DFT results

With r2SCAN+SOC, we obtain for In2B5N6P [R3m] a volume of 9.3 Å³ per atom. With LDA, we obtain for Ca3BaTe4 [P4/mmm, tetragonal] a volume of 33.1 Å³ per atom. With HSE06, we obtain for WMoSi2C4 [P3m1, trigonal] a volume of 11.4 Å³ per atom. Calculations on NiCuMoTi3 [I4/mmm, tetragonal] (biaxially strained by +2% in the (110) plane) with HSE06 yield a volume of 14.8 Å³ per atom. With PBEsol, we obtain for TaAgCu4 [F-43m] a volume of 13.0 Å³ per atom. With MACE-MPA-0 (machine-learned potential), we obtain for Ga3BN2P2 [P-4m2] a volume of 13.8 Å³ per atom. With PBEsol, we obtain for Ge5Si3 [Cm, monoclinic] (biaxially strained by -2% in the (010) plane) a volume of 21.0 Å³ per atom. Calculations on MgIr2Ga [P4/mmm] (-0.75% biaxial strain in the (100) plane) with SCAN+rVV10 yield a volume of 13.4 Å³ per atom. With GFN1-xTB (tight binding), we obtain for SnGe [P-6m2] (+1.5% uniaxial strain along [0001]) a volume of 28.5 Å³ per atom. With HSE06, we obtain for Sn2AuSrSi [I4mm, tetragonal] a volume of 24.6 Å³ per atom. With PET-OMat-S (machine-learned potential), we obtain for CaPb4Se4S [I4/m] a volume of 28.8 Å³ per atom. Calculations on SnCuYSe2S [Cc, monoclinic] with r2SCAN yield a volume of 23.9 Å³ per atom. With PBEsol, we obtain for InAl3N3As [Pm] (at 8 GPa) a volume of 13.3 Å³ per atom. Calculations on TiGeO4 [I-4m2, tetragonal] ((1,1) superlattice) with PET-MAD-S 1.6 (machine-learned potential) yield a volume of 11.0 Å³ per atom. Calculations on PtMgSrGe2 [I-4m2, tetragonal] (biaxially strained by +2.25% in the (001) plane) with BEEF-vdW yield a volume of 21.9 Å³ per atom. Calculations on CuAlSe2 [P42/m] (+0.75% biaxial strain in the (001) plane) with r2SCANh yield a volume of 26.8 Å³ per atom. As measured, unstrained CuAlSe2 (I-42d) has a volume of 21.54 Å³/atom (diffraction). With SevenNet-l3i5 (machine-learned potential), we obtain for CoNiCu8 [P2/m] a volume of 11.6 Å³ per atom. Calculations on LuGeS [P4/nmm, tetragonal] with PBEsol yield a volume of 19.0 Å³ per atom. Calculations on Nb3ZnPt4 [I4/mmm] with r2SCAN yield a volume of 15.8 Å³ per atom. With SevenNet-0 (machine-learned potential), we obtain for Zn4HgS5 [I-4, tetragonal] a volume of 21.5 Å³ per atom. Calculations on RbAsS2 [Cc, monoclinic] (biaxially strained by -1% in the (010) plane) with LDA yield a volume of 28.6 Å³ per atom. With PET-MAD-S 1.6 (machine-learned potential), we obtain for Cu2Nb [Immm, orthorhombic] (remark: doubtful: it relaxed to a cell whose proportions differ from the given one's by over 8%) a volume of 13.7 Å³ per atom. Calculations on Li2Rb2GeO4 [C2/m, monoclinic] with PBEsol yield a volume of 12.3 Å³ per atom. With r2SCAN, we obtain for Al3Cu [P2/c, monoclinic] a volume of 14.7 Å³ per atom.